{"formula": "Na₂H₂ClF₃", "sg": "Pm", "case": "(001)-plane biaxial strain: +4.5%", "xc": "MACE-MPA-0 (machine-learned potential)", "mean atomic volume [Å^3/atom]": 16}
{"formula": "ordered BeS₀.₅Se₀.₅", "sg": "I-42d", "case": "under uniaxial strain of +0.8% in the [100] direction", "xc": "r2SCAN", "mean atomic volume [Å^3/atom]": 16}
{"formula": "ScNi₂ intermetallic", "sg": "Fd-3m", "xc": "AM05", "mean atomic volume [Å^3/atom]": 13, "experiment": "volume 13.84 Å³/atom (diffraction)"}
{"formula": "half-Heusler ScPdSb", "case": "(001)-plane biaxial strain: +1.5%", "xc": "vdW-DF-C09", "mean atomic volume [Å^3/atom]": 21}
{"formula": "cobalt silicide Co₃Si", "sg": "Pm-3m", "xc": "SCAN", "mean atomic volume [Å^3/atom]": 11}
{"formula": "calcium titanium trioxide", "sg": "Imma", "xc": "PBEsol", "mean atomic volume [Å^3/atom]": 11, "experiment": "CaTiO3 (Pnma): volume 11.18 Å³/atom (diffraction)"}
{"formula": "scandium copper selenide ScCuSe₂", "sg": "R-3m", "xc": "LDA", "mean atomic volume [Å^3/atom]": 23}
{"formula": "InLa2Zn3Al4", "sg": "P-4m2", "xc": "MS-B86bl", "mean atomic volume [Å^3/atom]": 21}
{"formula": "Y₃SbBi₂", "sg": "P-3m1", "xc": "PBEsol", "mean atomic volume [Å^3/atom]": 30}
{"formula": "ordered Ba₀.₈Sr₀.₂Te", "sg": "R-3m", "xc": "r2SCAN", "mean atomic volume [Å^3/atom]": 43}
{"formula": "PdCu intermetallic", "sg": "R-3m", "xc": "HISS", "mean atomic volume [Å^3/atom]": 14, "experiment": "PdCu (Pm-3m): volume 13.34 Å³/atom (diffraction)"}
{"formula": "TiZnAl", "sg": "P-6m2", "xc": "HSEsol", "mean atomic volume [Å^3/atom]": 15}
{"formula": "anti-ThCr2Si2-type La₂BiO₂", "case": "(001)-plane biaxial strain: -0.8%", "xc": "r2SCAN", "mean atomic volume [Å^3/atom]": 23}
{"formula": "ordered AlP₀.₄As₀.₆", "sg": "I-4m2", "case": "at 3 GPa", "xc": "WC", "mean atomic volume [Å^3/atom]": 21}
{"formula": "Ag₁₀PtAu intermetallic", "sg": "Fmmm", "case": "(100)-plane biaxial strain: +3%", "xc": "MACE-MPA-0 (machine-learned potential)", "mean atomic volume [Å^3/atom]": 18}
{"formula": "CaBe₃ intermetallic", "sg": "P6₃/mmc", "xc": "PET-OMAD-S (machine-learned potential)", "mean atomic volume [Å^3/atom]": 16}
{"formula": "ScGaAlN3", "sg": "Imm2", "case": "-0.75% uniaxial strain along [010]", "xc": "PET-OMat-S (machine-learned potential)", "mean atomic volume [Å^3/atom]": 10}
{"formula": "Sc₂RuIn intermetallic", "sg": "P4/mmm", "xc": "PET-MAD-S 1.6 (machine-learned potential)", "mean atomic volume [Å^3/atom]": 19, "experiment": "volume 19.23 Å³/atom (293 K, diffraction)"}
{"formula": "aluminum bismuth oxide AlBiO₂", "sg": "C2/m", "xc": "MACE-MPA-0 (machine-learned potential)", "mean atomic volume [Å^3/atom]": 14}
{"formula": "CaGa₂SiP₄", "sg": "I-42m", "xc": "SevenNet-0 (machine-learned potential)", "mean atomic volume [Å^3/atom]": 22}
{"formula": "MgZnO2", "sg": "Pmmn", "case": "at 4 GPa", "xc": "rigid-ion Morse (force field)", "mean atomic volume [Å^3/atom]": 9}
{"formula": "lithium calcium bismuth oxide LiCa₂BiO", "sg": "P4/mmm", "xc": "LDA", "mean atomic volume [Å^3/atom]": 19}
{"formula": "MgCdSSe", "sg": "P3m1", "case": "at 1 GPa", "xc": "MACE-MPA-0 (machine-learned potential)", "mean atomic volume [Å^3/atom]": 26}
{"formula": "Al2ZrTi", "sg": "P4mm", "xc": "PET-OMAD-S (machine-learned potential)", "mean atomic volume [Å^3/atom]": 18}
{"formula": "zircon-type ScVO4", "sg": "I41/amd", "case": "at 4 GPa", "xc": "HISS", "mean atomic volume [Å^3/atom]": 11, "experiment": "ScVO4 (I41/amd) at ambient pressure: volume 11.79 Å³/atom (296 K, diffraction)"}
{"formula": "BaCaZnMg intermetallic", "sg": "F-43m", "xc": "vdW-DF-cx", "mean atomic volume [Å^3/atom]": 31}
{"formula": "Zn3Y", "sg": "Pm-3m", "xc": "HSE12", "mean atomic volume [Å^3/atom]": 20, "experiment": "Zn3Y (Pnma): volume 18.62 Å³/atom (diffraction)"}
{"formula": "sodium calcium hafnium telluride Na₂CaHfTe₄", "sg": "P2/m", "case": "at 2 GPa", "xc": "PET-MAD-S 1.6 (machine-learned potential)", "mean atomic volume [Å^3/atom]": 29}
{"formula": "titanium silver antimonide Ti₆AgSb₂", "sg": "P-62m", "xc": "HSE06", "mean atomic volume [Å^3/atom]": 18}
{"formula": "Sn2ZrF8", "sg": "C2/m", "case": "-1.2% biaxial strain in the (001) plane", "xc": "rVV10", "mean atomic volume [Å^3/atom]": 17}
{"formula": "cesium rubidium silver fluoride Cs₂RbAgF₄", "sg": "Immm", "xc": "LDA", "mean atomic volume [Å^3/atom]": 21}
{"formula": "SrPtTeO₆", "sg": "P312", "xc": "PBEsol", "mean atomic volume [Å^3/atom]": 14}